First-principles data

compound & space group & case & measured & method & remark & result \\
\hline
Cu3SbS4 & P-43m & ordered, space group P-43m & Cu3SbS4 (I-42m): volume 19.49 Å³/atom (diffraction) & SevenNet-l3i5 (machine-learned potential) & - & V/N 20 Å3/atom \\
YCu2BiO2Se2 & Cmm2 & ordered, space group Cmm2 & - & PBEsol+U & doubtful: it includes the strain energy of another functional's geometry & total energy with respect to the P4mm-ordered phase 5.671 meV per atom \\
BaGa2Se4 & Cccm & biaxially strained by +0.75% in the (010) plane & - & SCAN & - & electron effective mass m* 0.39 m₀ \\
hexagonal zirconium(II) oxide & P-62m & at 15 GPa & - & mBEEF & - & density of electronic states g(E) within roughly 0.2 eV on either side of the Fermi level 0.025 states/eV per atom \\